α-Ce2S3 (No. 62), at 300 K by r2SCAN → phonon thermal conductivity along the a axis 2.0 W/m·K, κ_lat (b axis) 3.4 W/m·K, phonon thermal conductivity parallel to c 1.8 W/m·K; vs measured: Ce2S3 (phase not stated): thermal conductivity = 3.49 W/(m K) (293 K); Ce2S3 (γ, Th3P4-defect structure, I-43d): thermal conductivity = 3.52 W/(m K)
Ca2PtO4 (Pbam), at 300 K by r2SCAN → lattice thermal conductivity 17 W/m·K, lattice thermal conductivity κ_pure of isotopically pure material 17 W/m·K, lattice thermal conductivity at a crystallite size of 100 nm 10 W/m·K, phononic thermal diffusivity 6.4 mm²/s, constant-volume heat capacity 2.58 MJ/(m³ K), heat-capacity-weighted phonon–phonon linewidth in per cent of frequency 1.1
double perovskite Ca2InOsO6, at 600 K by r2SCAN → lattice thermal conductivity 2.9 W/m·K, lattice thermal conductivity κ_pure of isotopically pure material 2.9 W/m·K, lattice thermal conductivity at a crystallite size of 100 nm 2.5 W/m·K, phononic thermal diffusivity 0.92 mm²/s, constant-volume heat capacity 3.17 MJ/(m³ K), heat-capacity-weighted phonon–phonon linewidth in per cent of frequency 5.3
CaHBr (No. 129), at 600 K by r2SCAN+rVV10 → phonon thermal conductivity along the a axis 2.6 W/m·K, κ_lat (b axis) 2.6 W/m·K, phonon thermal conductivity parallel to c 0.88 W/m·K
La3ZnAlS7 (No. 173), at 300 K by r2SCAN → phonon thermal conductivity along the a axis 1.6 W/m·K, κ_lat (b axis) 1.6 W/m·K, phonon thermal conductivity parallel to c 2.3 W/m·K
MnSnGeO6 (No. 102), at 600 K by r2SCAN+U → lattice thermal conductivity 10 W/m·K, lattice thermal conductivity κ_pure of isotopically pure material 10 W/m·K, lattice thermal conductivity at a crystallite size of 100 nm 7.1 W/m·K, phononic thermal diffusivity 2.8 mm²/s, constant-volume heat capacity 3.68 MJ/(m³ K), heat-capacity-weighted phonon–phonon linewidth in per cent of frequency 2.1
SrZnMn(PO4)2 (No. 2), at 600 K by r2SCAN+U → phonon thermal conductivity along the a axis 1.5 W/m·K, κ_lat (b axis) 1.4 W/m·K, phonon thermal conductivity parallel to c 1.4 W/m·K
Sr2FeH6 (No. 225), at 300 K by r2SCAN → lattice thermal conductivity 17 W/m·K, lattice thermal conductivity κ_pure of isotopically pure material 17 W/m·K, lattice thermal conductivity at a crystallite size of 100 nm 9.2 W/m·K, phononic thermal diffusivity 9.8 mm²/s, constant-volume heat capacity 1.71 MJ/(m³ K), heat-capacity-weighted phonon–phonon linewidth in per cent of frequency 1.7
Ni2HfSnO6 (No. 146), at 600 K by r2SCAN+U → phonon thermal conductivity along the a axis 6.0 W/m·K, κ_lat (b axis) 6.0 W/m·K, phonon thermal conductivity parallel to c 6.7 W/m·K
pyrite FeS2 (No. 205), at 300 K by r2SCAN → lattice thermal conductivity 43 W/m·K, lattice thermal conductivity κ_pure of isotopically pure material 46 W/m·K, lattice thermal conductivity at a crystallite size of 100 nm 27 W/m·K, phononic thermal diffusivity 17 mm²/s, constant-volume heat capacity 2.56 MJ/(m³ K), heat-capacity-weighted phonon–phonon linewidth in per cent of frequency 0.18; vs measured: thermal conductivity = 40 W/(m K) (polycrystal, 300 K)
orthorhombic LuFeO3 (Pnma), at 300 K by r2SCAN+U → lattice thermal conductivity 4.7 W/m·K, lattice thermal conductivity κ_pure of isotopically pure material 4.7 W/m·K, lattice thermal conductivity at a crystallite size of 100 nm 3.2 W/m·K, phononic thermal diffusivity 1.6 mm²/s, constant-volume heat capacity 2.99 MJ/(m³ K), heat-capacity-weighted phonon–phonon linewidth in per cent of frequency 2.7
Rb2NaMnO4 (No. 11), at 300 K by r2SCAN+U → phonon thermal conductivity along the a axis 0.75 W/m·K, κ_lat (b axis) 0.76 W/m·K, phonon thermal conductivity parallel to c 0.70 W/m·K
pyrite-type RuS2 (No. 205), at 600 K by r2SCAN → lattice thermal conductivity 14 W/m·K, lattice thermal conductivity κ_pure of isotopically pure material 14 W/m·K, lattice thermal conductivity at a crystallite size of 100 nm 9.7 W/m·K, phononic thermal diffusivity 5.2 mm²/s, constant-volume heat capacity 2.65 MJ/(m³ K), heat-capacity-weighted phonon–phonon linewidth in per cent of frequency 0.80
Y3CrS6 (No. 58), at 600 K by r2SCAN → phonon thermal conductivity along the a axis 0.97 W/m·K, κ_lat (b axis) 1.2 W/m·K, phonon thermal conductivity parallel to c 2.7 W/m·K
inverse spinel NiFe2O4 (Imma), at 600 K by r2SCAN+U → lattice thermal conductivity 13 W/m·K, lattice thermal conductivity κ_pure of isotopically pure material 13 W/m·K, lattice thermal conductivity at a crystallite size of 100 nm 7.1 W/m·K, phononic thermal diffusivity 3.4 mm²/s, constant-volume heat capacity 3.70 MJ/(m³ K), heat-capacity-weighted phonon–phonon linewidth in per cent of frequency 2.7
MnAl2Se3S (P1), at 300 K by r2SCAN → phonon thermal conductivity along the a axis 6.4 W/m·K, κ_lat (b axis) 6.9 W/m·K, phonon thermal conductivity parallel to c 8.4 W/m·K